Task: estimate the DFT (PBEsol) result for CaF2-type CoSi2.
Answer: volume 12.5 Å³/atom
In experiments on CoSi2 (Fm-3m), the volume is 12.87 Å³/atom (diffraction).

Task: estimate the r2SCAN meta-GGA result for TiO2 in P42/nmc, tetragonal.
Answer: volume 9.8 Å³/atom
In the lab, TiO2 (P42/mnm) shows a volume of 10.40 Å³/atom (diffraction).

Task: estimate the DFT (PBE) result for ordered K0.5Li0.5HTe in Pm, monoclinic.
Answer: mean electron effective mass 0.54 m_e

Q: What does DFT (PBEsol) give for In4Ga2P3As3 in Cm (+5.4% shear strain between [001] and [010])?
A: The energy relative to the unstrained cell is 5.129 meV/atom and the shear stress is 1.225 GPa.

Q: What does optB88-vdW give for WP2 in C2/m (+3% uniaxial strain along [001])?
A: The density of states within about 0.2 eV of the Fermi level is 0.232 states/eV per atom.

Task: estimate the rSCAN result for CsPbBr2Cl in P4/mmm, tetragonal (-1.6% biaxial strain in the (100) plane).
Answer: theoretical band gap 1.78 eV
In experiments on unstrained CsPbBr2Cl (alloy, Pnma), the band gap is 2.59 eV.

Task: estimate the optB86b-vdW result for Co2Ag2AlAs in P3m1, trigonal (+4.5% uniaxial strain along [0001], other dimensions held) (remark: doubtful).
Answer: largest spin moment on one atom 0.000 μB

Task: estimate the DFT (PBE) result for ScRuGe in P-62m, hexagonal (-1.2% biaxial strain in the (0001) plane).
Answer: density of states within about 0.2 eV of the Fermi level 0.340 states/eV per atom

Task: estimate the DFT (PBE) result for brunogeierite (GeFe2O4) (no spin).
Answer: volume 10.4 Å³/atom
Experiment gives GeFe2O4 (Fd-3m) a volume of 10.63 Å³/atom (diffraction).

Q: What does GW (G₀W₀@PBE) give for CaHBr in P63/mmc, hexagonal?
A: The theoretical band gap is 5.34 eV.

Q: What does PBE+U give for LiMn2BiO4 in P4/nmm?
A: The largest spin moment on one atom is 4.520 μB.

Task: estimate the DFT-LDA result for ordered Mg0.875Zn0.125O in Cmmm, orthorhombic (-1.5% uniaxial strain along [100]).
Answer: longest distance from O to its first shell of neighbours 2.099 Å and mean transverse strain 0.309 %

Q: What does DFT (PBEsol) give for AlBiO4 in P3221, trigonal?
A: The volume is 15.3 Å³/atom.

Q: What does r²SCAN+D3(BJ) give for wurtzite InSb?
A: The volume is 34.7 Å³/atom.
As measured, InSb (F-43m) has a volume of 34.12 Å³/atom (diffraction).

Q: What does SevenNet-0+D3(BJ) (machine-learned potential) give for LiInO2 in P41212, tetragonal?
A: The volume is 13.5 Å³/atom.

Task: estimate the SevenNet-l3i5 (machine-learned potential) result for Ta3CN2 in Imm2, orthorhombic (Imm2 order with 33% unlike pairs).
Answer: formation energy -0.85 eV/atom

Task: estimate the DFT (PBE) result for Hf3NbFe8 in P3m1, trigonal (no spin).
Answer: lattice constant a 4.814 Å, density 11.18 g/cm³ and mean distance to the nearest neighbour 2.520 Å

Task: estimate the DFT (PBE) result for BaCu in P63/mmc (+3.6% biaxial strain in the (11-20) plane, other dimensions held).
Answer: density of states within about 0.2 eV of the Fermi level 0.718 states/eV per atom, energy relative to the unstrained cell 10.51 meV/atom and mean in-plane stress, positive in tension 1.171 GPa

Q: What does PBE0@PBE give for ordered Ga0.5Al0.5N in R-3m, rhombohedral (+2% biaxial strain in the (0001) plane)?
A: The theoretical smallest direct gap is 4.452 eV.

Q: What does DFT-LDA give for rutile-type TaO2?
A: The density of states within about 0.2 eV of the Fermi level is 0.404 states/eV per atom.

Task: estimate the PBE+D3(BJ) result for ordered In0.75Ga0.25Te0.5Se0.5 in P3m1, trigonal (+1% biaxial strain in the (0001) plane).
Answer: lattice constant a 4.150 Å, lattice constant c 16.61 Å, density 5.544 g/cm³, mean distance to the nearest neighbour 2.699 Å, shortest distance from Ga to its first shell of neighbours 2.621 Å and longest distance from Ga to its first shell of neighbours 2.705 Å

Q: What does MACE-MPA-0 (machine-learned potential) give for NaAg7O4 in R-3m, rhombohedral (remark: without LO-TO splitting)?
A: The highest zone-center phonon frequency is 493 cm-1.

Task: estimate the r2SCAN meta-GGA result for ordered Pd2Ge0.5Si0.5 in Pmmn, orthorhombic (at 6 GPa).
Answer: lattice constant a 4.276 Å, lattice constant b 5.519 Å, lattice constant c 7.165 Å, density 10.34 g/cm³, mean distance to the nearest neighbour 2.486 Å and shortest distance from Pd to its first shell of neighbours 2.384 Å

Task: estimate the PBE+U result for Li3VP2O8 in C2/m, monoclinic.
Answer: volume 10.0 Å³/atom